formula; space group; case; theory; remark; result; experiment
stephanite (Ag₅SbS₄); -; -; PBEsol; -; calculated E_g^dir 0.61 eV; band gap = 1.62 eV (stephanite, powder, diffuse reflectance spectroscopy)
cesium dihydrogen phosphate; P2₁/m, monoclinic; -; r2SCAN+rVV10; -; "longitudinal sound velocity 3.54 km/s; transverse sound speed c_T 1.86 km/s; Debye temperature θ_D 247 K"; -
RuGa2; Fddd; -; vdW-DF2; -; "cell length a 4.972 Å; cell parameter along the b axis 8.661 Å; c-axis lattice parameter 8.894 Å"; a = 8.19, c = 8.712 Å (orthorhombic TiSi2 type, ceramic, powder XRD, on the paper's own axes)
tongbaite (chrome carbide); -; -; BEEF-vdW; -; enthalpy of formation -0.07 eV atom⁻¹; formation enthalpy = -87.8 kJ/mol, or -0.182 eV/atom (orthorhombic, 298 K)
NbS₂Cl₂; C2/m, monoclinic; -; BLYP; it relaxed far from the starting structure; "cell length a 6.510 Å; cell parameter along the b axis 11.433 Å; c-axis lattice parameter 12.095 Å; angle β between lattice vectors a and c 103.98 °"; a = 6.278, b = 11.091, c = 6.693 Å (crystal structure determination, on the paper's own axes)
cubic potassium niobate; -; -; HSE06+D3; -; B_0 212 GPa; KNbO3 (perovskite, Amm2): bulk modulus = 138 GPa
Hg₇InS₆Cl₅; P-1, triclinic; structure relaxed with r2SCAN+rVV10; TASK; -; calculated E_g^dir 2.55 eV; -
chalcopyrite AgGaSe2; I-42d; on the r2SCAN structure; DD-r2SCANH with spin-orbit coupling; -; calculated band gap 1.53 eV; band gap = 1.83 eV